Calculated properties

crystal & space group & system & theory & remark & result & expt. \\
\hline
HfTiSSe2Te & Pm & +4.5% shear strain between [001] and [010] & r²SCAN+D3(BJ) & - & computed band gap 0.00 eV & - \\
monoclinic BaBi$_2$ & C2/m & - & r²SCAN+SOC & - & volume 40.5 Å³/atom & - \\
Ca2CrP3 & P-1 & -3% biaxial strain in the (001) plane & DFT (PBEsol) & - & volume 18.3 Å³/atom & - \\
hexagonal CuFeO$_2$ & P6$_3$/mmc & AFM ↑↓↑↓ & r2SCAN meta-GGA & doubtful: it relaxed to a cell whose proportions differ from the given one's by over 8% & net moment 0.00 μB/atom & CuFeO2 (delafossite, rhombohedral, R-3m): saturation moment per atom = 1.25 μB (powder, in a saturating field, 8 K, pulsed-field magnetization) \\
trigonal Cd$_2$Hg$_3$ZnS$_6$ & P3m1 & - & DFT (PBEsol) & - & energy of formation -0.41 eV/atom & - \\
orthorhombic K$_2$Rb$_2$TeSe & Imma & - & MACE-MPA-0 (machine-learned potential) & - & lowest optical phonon at the zone centre (negative if imaginary) 43.15 cm⁻¹ & - \\
orthorhombic CrMoPt$_2$Ni$_{12}$ & Cmmm & shear strain of +1.5% between the [001] and [010] directions & DFT (PBEsol) & - & net moment 0.06 μB/atom & - \\
trigonal HfTi$_4$S$_{10}$ & P$\bar{3}$m1 & (0001)-plane biaxial strain: -1.5% & r²SCAN+D3(BJ) & - & lattice constant a 3.402 Å; lattice constant c 28.75 Å; density 3.979 g/cm³; mean distance to the nearest neighbour 2.430 Å; shortest distance from Hf to its first shell of neighbours 2.488 Å; longest distance from Hf to its first shell of neighbours 2.488 Å & - \\
BaIr2BAs & I4mm & +5.4% shear strain between [110] and [001] & sX-LDA & - & density of states within about 0.2 eV of the Fermi level 0.252 states/eV per atom & - \\
monoclinic Pb$_2$Sn$_6$Se$_7$S & Cm & (010)-plane biaxial strain: +1% & HSE06 hybrid DFT & - & computed smallest direct gap 1.041 eV & - \\
trigonal SnPbMg$_2$Se$_2$Te$_2$ & P3m1 & (0001)-plane biaxial strain: -3% & r2SCAN meta-GGA & - & hole mass (harmonic mean over directions) 0.500 m_e; median energy of the optical transitions 4.118 eV; energy relative to the unstrained cell 14.01 meV/atom; mean in-plane stress, positive in tension -2.400 GPa & - \\
rhombohedral CaAgTeI & R$\bar{3}$m & - & r²SCAN+D3(BJ) & - & hole mass (harmonic mean over directions) 0.561 m_e & - \\